First-principles data

LaLuO3 [P6_3/mmc] (under an applied pressure of 4 GPa) was studied in PBE, where its calculated energy band gap equals 3.29 eV. Measurements on LaLuO3 (perovskite, Pnma) at ambient pressure find an optical gap of 5.6 eV.
Within LDA, In3Ga3PAs5 [Pmm2] ([001] axis strained uniaxially by +0.75%) is found to have a calculated energy band gap of 0.00 eV.
InTe [C2/m] (-4.5% biaxial strain in the (001) plane) was studied in HSE06@PBE, where its calculated energy band gap equals 0.62 eV. Experimentally, unstrained InTe (tetragonal TlSe-type, I4/mcm) has a band gap of 0.4 eV (77 K, scanning tunnelling spectroscopy).
Within LDA, W3Mo2 [Fmmm] (ε_biax = -2.4% in the (100) plane) is found to have a calculated energy band gap of 0.00 eV.
Within GW (G₀W₀@PBE), MgZnO2 [P-6m2] is found to have a calculated energy band gap of 2.95 eV. In the lab, Mg0.5Zn0.5O (alloy) shows a band gap of 4.5 eV (film).
Within r2SCAN, Fe2Mn [I4/mmm] is found to have a calculated energy band gap of 0.00 eV.
Within PBEsol, SiO2 [P6422] (-1% uniaxial strain along [11-20]) is found to have a calculated energy band gap of 5.53 eV. When unstrained SiO2 (amorphous, fused silica) is measured, the band gap is 9.0 eV (298 K).
Within r2SCAN, B19′ NiTi (ε_biax = -4.5% in the (010) plane) is found to have a calculated energy band gap of 0.00 eV. As measured, unstrained NiTi (martensite, P21/m) has a band gap of 0 eV (metallic, no gap).
Within r2SCAN, Sn4S2SeTe [Pm] (in the Ge4S2SeTe lattice) is found to have a calculated energy band gap of 0.00 eV.
Within PBEsol, ZrSiO4 [Cmmm] is found to have a calculated energy band gap of 1.36 eV. When ZrSiO4 (I41/amd) is measured, the band gap is 7.1 eV (estimate from synchrotron-excited luminescence spectra).
Within PBE0@PBE, PbGeO2 [P4mm] is found to have a calculated energy band gap of 2.32 eV.
Within optB88-vdW, BaZrTe3 [P63/mmc] is found to have a calculated energy band gap of 0.00 eV.